{"formula": "Ni₃Sb", "sg": "R3̄m", "case": "on the lattice of Ni3Ru", "xc": "PBE", "average nearest-neighbour interatomic distance [Å]": 2.469, "average Sb-site bond length (12 nearest neighbors) [Å]": 2.608}
{"formula": "KCuCl₃", "sg": "Pm3̄m", "measured": "KCuCl3 (P21/c): volume 24.06 Å³/atom (diffraction)", "xc": "SevenNet-l3i5 (machine-learned potential)", "V/N [Å³/atom]": 22.8}